Simulation summary

formula; space group; system; measured; functional; remark; result
O6PbSr2Ti; #123; -; -; AM05; -; calculated direct gap Eg,dir 0.937 eV
ordered Ba0.5Ca0.5F2; #123; under biaxial strain of +1% in the (001) plane; -; r²SCAN; -; calculated direct gap Eg,dir 7.037 eV
OsSbS; P21/c; +4.5% uniaxial strain along [100], other dimensions held; unstrained OsSbS (P21/c): band gap = 1.2 eV (thermal gap, from data above 700 K, resistivity vs temperature); HSE06@PBE; -; calculated band gap 1.6 eV
ordered Mg0.5Zn0.5O; #156; -; Mg0.5Zn0.5O (alloy): band gap = 4.5 eV (film, metastable solid solution); DFT-LDA; -; calculated band gap 1.4 eV
Sr2TiLaO6; Fm-3m; -; -; PW91; -; average DOS within approximately ±0.2 eV of the Fermi level 0.767 states/eV per atom
gamma-Ge3N4; Fd-3m; -; a = 8.213 Å (γ, spinel), density = 6.57 g/cm³ (γ, spinel); DFT-LDA; -; "unit-cell parameter a 8.184 Å; ρ_calc 6.638 g/cm3; mean NN distance 1.914 Å"
1T-tin diselenide; -; +0.5% uniaxial strain parallel to [11-20]; unstrained SnSe2 (trigonal, P-3m1): band gap = 0.97 eV; GW (G₀W₀@PBE); -; calculated band gap 0.8 eV
H2Li2OSe; #6; -; -; MACE-MPA-0 (machine-learned potential); doubtful: it includes the strain energy of another functional's geometry; ΔEf -1.0 eV/atom
ordered In0.5Ga0.5Se0.5Te0.5; -; atomically thin sheet, in-plane strain: +2.4%, biaxial; -; PBE0@PBE; doubtful; CBM depth below vacuum 4.0 eV
CuNb2Ru; #123; -; -; GGA-PBEsol; -; "C13 189.3 GPa; C33 243.2 GPa; C44 75.03 GPa; direction-averaged Drude plasma frequency 4.961 eV; ħω_p,ab 5.502 eV; ħω_p,c 3.646 eV"
Ca3GeO; Pm-3m; on the lattice of Ca3PbO; unstrained Ca3GeO (Imma): band gap = 0.8 eV (powder, diffuse reflectance); MS2; -; calculated band gap 0.3 eV
ordered GaP0.75As0.25; #8; +1.5% uniaxial strain parallel to [010]; -; revPBE+D3(BJ); -; hole eff. mass (directional harmonic avg.) 0.191 mₑ